Calculated properties

Calculations on molybdenum selenide (Mo2Se5) in No. 143 with r²SCAN+rVV10 yield a volume of 21.8 Å³ per atom. With DFT (r2SCAN), we obtain for chromium carbide (Cr6C) in No. 47 a volume of 11.9 Å³ per atom. With r²SCAN+rVV10, we obtain for NbTeF2 in No. 12 a volume of 18.4 Å³ per atom. With DFT-PBEsol, we obtain for WAsBr in No. 62 a volume of 22.1 Å³ per atom. With DFT (r2SCAN), we obtain for tantalum iridium silicide (Ta2Ir5Si) in No. 123 a volume of 15.3 Å³ per atom. With DFT (r2SCAN), we obtain for V2FeIr in Fm-3m a volume of 13.2 Å³ per atom. Experimentally, GaLiO2 (Pna21) has a volume of 10.75 Å³/atom (diffraction). Calculations on β-GaLiO2 with DFT (r2SCAN) yield a volume of 10.7 Å³ per atom. With r²SCAN+rVV10, we obtain for Ba4Sb2Se in I-42d a volume of 38.8 Å³ per atom. With DFT (r2SCAN), we obtain for cobalt gallium germanide (CoGaGe2) in No. 13 a volume of 15.5 Å³ per atom. Calculations on BaWCu2 intermetallic in No. 51 with DFT (r2SCAN) yield a volume of 23.0 Å³ per atom. With DFT (r2SCAN), we obtain for Cu4GeO4 in No. 88 a volume of 13.7 Å³ per atom. Calculations on Zr2IrPd5 intermetallic in No. 123 with DFT (r2SCAN) yield a volume of 15.9 Å³ per atom. With r²SCAN+rVV10, we obtain for Bi2FeTe5 in C2/m a volume of 31.3 Å³ per atom. With r²SCAN+rVV10, we obtain for zinc chromium sulfide (Zn2CrS4) in No. 58 a volume of 18.0 Å³ per atom. Calculations on indium niobium oxide (In2NbO3) in No. 1 with DFT (r2SCAN) yield a volume of 16.1 Å³ per atom. With DFT (r2SCAN), we obtain for GdScUO6 in Pmmn a volume of 12.0 Å³ per atom. As measured, KNO3 (Pnma) has a volume of 15.96 Å³/atom (298 K, diffraction). With DFT (r2SCAN), we obtain for KNO3 phase IV a volume of 14.0 Å³ per atom. With DFT (r2SCAN), we obtain for Zr2AgSi in Cmcm a volume of 19.1 Å³ per atom. With r²SCAN+rVV10, we obtain for ErH6B in No. 139 a volume of 8.8 Å³ per atom. Calculations on yttrium tantalum telluride (Y2TaTe5) in No. 2 with r²SCAN+rVV10 yield a volume of 32.8 Å³ per atom. With DFT (r2SCAN), we obtain for zinc tungsten oxide (Zn10W3O16) in No. 143 (non-spin-polarized) a volume of 12.6 Å³ per atom. Calculations on iron indium gallium oxide (Fe3In2GaO9) in No. 193 with r²SCAN+U yield a volume of 11.3 Å³ per atom. Calculations on cobalt nickel aluminum silicide (Co3NiAlSi3) in No. 6 with DFT (r2SCAN) yield a volume of 11.8 Å³ per atom. With r²SCAN+rVV10, we obtain for Pb2ZrTiO6 in P4mm a volume of 13.6 Å³ per atom. With hybrid DFT (HSE06), we obtain for MnCs2I2Cl4 in No. 139 a volume of 35.1 Å³ per atom. With r²SCAN+rVV10, we obtain for AgTaSb2S6 in Pmc21 a volume of 23.1 Å³ per atom. Experiment gives CuFeO2 (R-3m) a volume of 11.41 Å³/atom (diffraction). Calculations on copper iron oxide (CuFeO2) in No. 154 with hybrid DFT (HSE06) yield a volume of 13.9 Å³ per atom. Calculations on CuVO3 in Im-3 with r²SCAN+U yield a volume of 9.5 Å³ per atom. Calculations on SrTi3Ag5 intermetallic in No. 51 with DFT (r2SCAN) yield a volume of 20.2 Å³ per atom. Calculations on MnInAl2 intermetallic in No. 140 with DFT (r2SCAN) yield a volume of 17.8 Å³ per atom. Calculations on NiBe2 in Pnma with DFT (r2SCAN) yield a volume of 8.4 Å³ per atom. With r²SCAN+rVV10, we obtain for AgGeIO6 in No. 149 a volume of 12.6 Å³ per atom.